Simulation summary

| compound | symmetry | case | expt. | functional | remark | result |
|---|---|---|---|---|---|---|
| tetragonal InNbO3 | #99 | - | - | HSE | - | calculated Eg 1.95 eV |
| rhombohedral Bi2K4Zn | #166 | - | - | r²SCAN | - | ΔHf -0.48 eV/atom |
| rhombohedral BeSeTeZn | #160 | - | - | GGA-PBEsol | without LO-TO splitting | highest Γ-point phonon frequency 519 1/cm |
| Ca2LaTaO6 | C2/m | - | - | HISS | - | calculated Eg 5.69 eV |
| rhombohedral AsGa2In3Sb4 | #160 | under uniaxial strain of -2.25% in the [0001] direction | - | SOGGA | without LO-TO splitting | highest Γ-point phonon frequency 244 1/cm |
| monoclinic HfP6Sc3Ti2 | #12 | - | - | PET-OMAD-S (machine-learned potential) | - | K0 118 GPa |
| orthorhombic OPbS | #18 | - | - | r2SCAN+rVV10 | - | V/N 20.8 Å3/atom |
| LaGaAl | P63/mmc | - | - | rVV10 | - | V/N 25.0 Å3/atom |
| TiClI3 | P63mc | at 6 GPa | - | optB88-vdW | without LO-TO splitting | highest Γ-point phonon frequency 468 1/cm |
| rhombohedral AlGa4Sb5 | #160 | - | - | PET-MAD-S 1.6+D3(BJ) (machine-learned potential) | - | ΔHf -0.22 eV/atom |
| RuW3CN3 | Amm2 | - | - | MACE-MPA-0 (machine-learned potential) | without LO-TO splitting | highest Γ-point phonon frequency 514 1/cm |
| orthorhombic IrNiPtTa | #47 | - | - | HSE | - | K0 295 GPa |
| monoclinic Fe2MgO3 | #12 | external pressure of 1.5 GPa | - | r²SCAN | not the ground state | highest zone-center phonon frequency of the computed cell 540.5 1/cm; max. atomic spin moment ms 3.489 μB |
| trigonal Cd4HgSe6Zn | #156 | - | - | r2SCAN+SOC | - | ΔHf -0.68 eV/atom |
| C54 titanium digermanide | - | (100) in-plane biaxial strain of +1% | unstrained TiGe2 (Fddd): volume = 15.97 Å³/atom (diffraction) | r²SCAN | - | V/N 16.1 Å3/atom |
| tetragonal Be2STe3Zn2 | #115 | - | - | SCAN | - | V/N 23.0 Å3/atom |
| orthorhombic CdMg3O4 | #47 | with the lattice vectors of Mg3ZnO4 | - | HSE | - | calculated direct band gap 5.204 eV |
| rhombohedral C3Mo2Zr2 | #166 | - | - | r²SCAN | - | ΔHf -0.64 eV/atom |
| monoclinic AuCuRb2Se2 | #12 | under uniaxial strain of +1% in the [100] direction | - | r2SCAN+D3(BJ) | - | direction-averaged optical dielectric constant 4.428; n∞ (orientational average) 2.104 |
| cubic InNbTi2 | #225 | - | - | PET-OMat-S (machine-learned potential) | - | aggregate compressional wave velocity VP 4.922 km/s; shear sound speed (polycrystalline) 2.249 km/s; Debye temperature derived from elastic moduli 287.0 K |
| rhombohedral AlInO3 | #160 | - | - | PBEsol on HSE06 bands with spin–orbit coupling | - | mean mobility of electrons over crystal directions at room temperature 315.8 cm²/(V s); mobility of electrons within the basal plane at room temperature 329.7 cm²/(V s); electron mobility μe in the c direction at room temperature 288.0 cm²/(V s); electron mobility (strain-plane average, 300 K) 308.9 cm²/(V s); μe at room temperature (⊥ strained plane) 329.7 cm²/(V s) |
| orthorhombic B2Cr3V | #42 | under uniaxial strain of -0.8% in the [001] direction | - | r²SCAN | - | calculated Eg 0.00 eV |
| tetragonal Co4Rh | #87 | (001) in-plane biaxial strain of +1% | - | SevenNet-l3i5 (machine-learned potential) | - | V/N 11.5 Å3/atom |
| TaPd2Zn | P4/mmm | - | - | HSE | - | K0 179 GPa |